According to r2SCAN, Cs3HSe2O8 (space group C2/c) has an elastic stiffness constant C44 of 11.6 GPa, an elastic stiffness constant C55 of 11.7 GPa, an elastic stiffness constant C66 of 8.2 GPa, an elastic stiffness constant C15 of 0.1 GPa, an elastic stiffness constant C25 of 5.0 GPa and an elastic stiffness constant C35 of -1.3 GPa.
At the r2SCAN level, AgCa2Zn5 (space group Cmcm) shows an occupation n_4d per Ag atom of 9.9, a centroid of the occupied Ag 4d PDOS (EF = 0) of -5.08 eV, an occupation n_3d per Zn atom of 10 and a centroid of the occupied Zn 3d PDOS (EF = 0) of -7.46 eV.
Experiment gives BaTeO3 (P21/c) a band gap of 4.2 eV (powder, diffuse reflectance). According to HSE06, barium tellurite (BaTeO3) (space group P2_1/c) has a computed band gap Eg of 5.17 eV.
At the r2SCAN level, PdSiV (space group Pnma) shows a formation energy from the elements of -0.58 eV/atom.